Calculated properties

Crystal; Space group; Case; Method; Remark; Result; experiment
WMoRh2; P4/mmm; -; GGA-PBEsol; -; θD from the mean sound velocity 471.3 K; -
K2TlAsI6; R3; -; DFT-LDA; -; directional harmonic mean hole mass ⟨1/mh*⟩⁻¹ 0.218 m_0; -
MgTaPd6 intermetallic; P4/mmm, tetragonal; -; optB86b-vdW; -; theoretical bandgap 0.00 eV; -
GePb3C3Sn; Cm, monoclinic; -; r2SCAN meta-GGA; -; "density ρ 8.471 g/cc; average nearest-neighbor distance 2.297 Å; lattice parameter along the a axis 7.843 Å; cell length b 7.783 Å; cell parameter along the c axis 6.683 Å; lattice angle β of the conventional cell 125.3 °"; -
BaHgSbH; P4/nmm; on the lattice of BaHgAsH; r2SCAN meta-GGA; without LO-TO splitting; maximum zone-center phonon frequency (no LO-TO splitting) 808 cm⁻¹; -
In4N3Sb; Pm; -; GAM; -; atomic volume 20.9 Å3/atom; -
sodium lithium thallium iodide (Na2LiTlI4); Cmmm, orthorhombic; -; LDA (VWN); doubtful: it includes the strain energy of another functional's geometry; energy of mixing ΔE_mix (reference states: Na3TlI4 and Li3TlI4, both in space group Cmmm) -11.23 meV atom⁻¹; -
Al2In2P3As; P-4m2, tetragonal; lattice parameters set to In2Ga2P3As values; TPSS; -; theoretical minimum direct band gap 1.269 eV; -
rhombohedral GaLaO3; -; (0001) in-plane biaxial strain of +2.4%; HSE12s; -; theoretical bandgap 5.34 eV; unstrained GaLaO3 (Pnma): band gap 4.4 eV
AgPtCu intermetallic; P4/nmm, tetragonal; -; HSE06 hybrid DFT; -; incompressibility 146 GPa; -
cesium rubidium rhodium fluoride (Cs2RbRhF6); R-3, rhombohedral; -; GGA-PBEsol; -; atomic volume 19.4 Å3/atom; -
cadmium zinc oxide (Cd2Zn3O5); Cm, monoclinic; ε_[100] = +2.4%, uniaxial; r2SCAN meta-GGA; -; theoretical minimum direct band gap 0.459 eV; Cd0.4Zn0.6O (alloy, wurtzite, P63mc): optical gap 2.95 eV (direct, electrodeposited polycrystalline film, optical transmission)
Li4Ag3AuS4; C2/m; -; HSE06 hybrid DFT; -; theoretical bandgap 2.47 eV; -
titanium nitride (TiN); P-6m2, hexagonal; -; TPSS; doubtful; total magnetic moment per atom 0.23 Bohr magnetons per atom; -
lanthanum copper germanide (La2Cu3Ge); Pmm2, orthorhombic; -; DFT-LDA; -; E_form -0.36 eV per atom; -
GeSiC2; P-6m2, hexagonal; at 3 GPa; PET-OMAD-S+D3(BJ) (machine-learned potential); -; atomic volume 13.0 Å3/atom; -
CsClF6; R-3m, rhombohedral; ε_[11-20] = +2%, uniaxial; r2SCAN meta-GGA; doubtful: two programs disagree under PBEsol; "lattice parameter along the a axis 5.721 Å; cell parameter along the c axis 15.06 Å"; -
Pt3Zn intermetallic; I4/mmm, tetragonal; -; HSE06 hybrid DFT; -; "electronic density of states near the Fermi level (within about 0.2 eV) 0.811 states/eV per atom; average Fermi velocity 3.509 10⁵ m/s"; -
zirconium gold arsenide (Zr2AuAs4); P-4m2, tetragonal; -; OFR2; -; atomic volume 19.3 Å3/atom; -
Cu2HgZrSe2Te2; Fmm2; -1% biaxial strain in the (100) plane; DFT-LDA; -; theoretical minimum direct band gap 0.204 eV; -
matlockite-type PbFBr; -; -; DFT-LDA; -; theoretical bandgap 2.35 eV; -
Ta2NbV3 intermetallic; R-3m, rhombohedral; -; DFT-LDA; -; electronic density of states near the Fermi level (within about 0.4 eV) 1.148 states/eV per atom; -
Rh2SrB2N; I4/mmm, tetragonal; at 5 GPa; LAK; -; electronic density of states near the Fermi level (within about 0.2 eV) 0.221 states/eV per atom; -
Y4PAsBi2; P2/m; -; r2SCAN+SOC; -; electronic density of states near the Fermi level (within about 0.2 eV) 0.173 states/eV per atom; -